Computed values

Formula & Symmetry & System & Functional & Remark & Result & expt. \\
\hline
CuAu-type In$_{0.5}$Ga$_{0.5}$As & - & - & DFT-LDA & doubtful & VRH shear modulus G 32.01 GPa; VRH Young's modulus 82.54 GPa; c$_{11}$ 108.7 GPa; c$_{12}$ 36.63 GPa; c$_{13}$ 49.80 GPa; c$_{33}$ 98.45 GPa & - \\
ordered Si$_{0.1}$Ge$_{0.9}$ & Imm2, No. 44 & - & r²SCAN & - & calculated band-gap energy 0.54 eV & - \\
WRe$_3$ & P4/mmm, No. 123 & - & GGA-PBEsol & - & mass density 20.67 g/cc; average nearest-neighbor distance 2.686 Å; lattice constant a 4.405 Å; c lattice constant 3.074 Å; average Re-site bond length (8 nearest neighbors) 2.686 Å & - \\
Bi2TeSe & R-3m & - & optB88-vdW & - & D(E) averaged from about 0.2 eV below to about 0.2 eV above E$_F$ 0.637 states/eV per atom & - \\
ordered Sc$_{0.5}$Al$_{0.5}$N & P4/mmm, No. 123 & at p = 9 GPa & GW (G0W0 from PBE) & - & calculated band-gap energy 1.66 eV & - \\
Pt$_2$Cu$_3$ & I4/mmm, No. 139 & - & SevenNet-0 (machine-learned potential) & doubtful: it relaxed to a cell whose proportions differ from the given one's by over 8%; without LO-TO splitting & top zone-centre optical mode 232 cm-1 & - \\
Au$_3$CdPb & P3m1, No. 156 & -1.5% uniaxial deformation along [11-20] & r²SCAN & - & D(E) averaged from about 0.2 eV below to about 0.2 eV above E$_F$ 0.276 states/eV per atom & - \\
Nb$_4$Hf$_2$C$_3$ & C2/m, No. 12 & - & PET-OMAD-S (machine-learned potential) & - & V/N 14.5 Å^3/atom & - \\
ZrSnSe$_4$ & - & freestanding sheet, under an in-plane biaxial strain of -1.5% & GGA-PBEsol & - & total energy per atom referenced to zero strain 4.579 meV per atom; mean in-plane stress (σ$_{xx}$ + σ$_{yy}$)/2 (negative in compression) -1.200 N/m & - \\
ReMo3S8 & #187 & - & HSE03 & - & calculated band-gap energy 0.00 eV & - \\
ZrGeO$_4$ & Pmn2$_1$, No. 31 & +3% (100) biaxial strain & MS2 & - & electron effective mass 0.35 m_0 & - \\
Cu3In2AlO6 & C2/m & - & MACE-MPA-0 (machine-learned potential) & - & V/N 13.0 Å^3/atom & - \\
ordered W$_{0.5}$Mo$_{0.5}$Al$_5$ & P312, No. 149 & at p = 12 GPa & GGA-PBE & - & D(E) averaged from about 0.4 eV below to about 0.4 eV above E$_F$ 0.167 states/eV per atom & - \\
AlB2-type ErSi$_2$ & - & -3% (0001) biaxial strain & GGA-PBEsol & - & strain perpendicular to the (0001) plane 3.044 % & - \\
Ti3NiSi4 & Pmm2 & at 16 GPa & GGA-PBE & - & V/N 12.5 Å^3/atom & - \\
ordered Sc$_2$Hf$_{0.5}$Zr$_{0.5}$O$_5$ & Amm2, No. 38 & -1% (001) biaxial strain & GGA-PBEsol & doubtful: the differences between the cells may be largely numerical noise or rounding & hole effective mass (harmonic mean over directions) 1.566 m_0 & - \\
NbS$_2$ & P-3m1, No. 164 & - & DFT-LDA & - & c$_{13}$ 15.40 GPa; c$_{33}$ 70.73 GPa; c$_{44}$ 27.75 GPa; Poisson's ratio (Hill) 0.191 & - \\
GeSe & - & sheet & GGA-PBE & - & CBM depth below vacuum 3.38 eV & - \\
Ca$_6$BiSiN$_2$ & Fm-3m, No. 225 & - & GGA-PBEsol & - & formation energy per atom -0.90 eV atom⁻¹ & - \\
Li$_2$HfMoO$_6$ & R3, No. 146 & +0.8% (0001) biaxial strain & revPBE & - & calculated band-gap energy 3.00 eV & - \\
ScGa$_2$BN$_4$ & Pm, No. 6 & - & LAK & - & electron effective mass 0.27 m_0 & - \\
Mg$_2$GeZnO$_4$ & P4/mmm, No. 123 & - & MACE-MPA-0 (machine-learned potential) & without LO-TO splitting & top zone-centre optical mode 367 cm-1 & - \\
Sc3InN4 & R-3m & +1.6% biaxial strain in the (0001) plane & GGA-PBEsol & - & hole effective mass (harmonic mean over directions) 0.551 m_0 & - \\
B$_2$NP & P-3m1, No. 164 & - & r²SCAN & - & V/N 7.7 Å^3/atom & - \\
PbGeSi & P3m1 & - & RPBE & - & formation energy per atom 0.32 eV atom⁻¹ & - \\
ordered SnTe$_{0.5}$Se$_{0.5}$ & Pmc2$_1$, No. 26 & - & HSE & - & calculated band-gap energy 0.84 eV & - \\
cubic KBH4 & F-43m & +2% uniaxial strain along [110] & HSE06@PBE & - & calculated band-gap energy 7.42 eV & - \\
LiMnO2 & P2/c & - & GGA-PBE & - & hole effective mass (harmonic mean over directions) 0.857 m_0; largest atomic spin magnetic moment 3.444 μ_B & LiMnO2 (Pmmn): ordered moment 3.69 μB (for Mn, at 11 K, by neutron diffraction, on a powder) \\
GeHfCSn & P3m1 & - & LAK & doubtful: it includes the strain energy of another functional's geometry & formation energy per atom 0.50 eV atom⁻¹ & - \\
gamma-Si$_3$N$_4$ & Fd-3m, No. 227 & +1.6% (110) biaxial strain & r²SCAN & - & hole effective mass (harmonic mean over directions) 0.737 m_0; ⟨σ$_∥$⟩ (tension positive) 12.38 GPa & - \\
Li3Cu5 & P3m1 & - & PET-OMat-S (machine-learned potential) & - & formation energy per atom 0.01 eV atom⁻¹ & - \\
zinc blende BSb & - & - & GGA-PBEsol & without LO-TO splitting & top zone-centre optical mode 595 cm-1 & - \\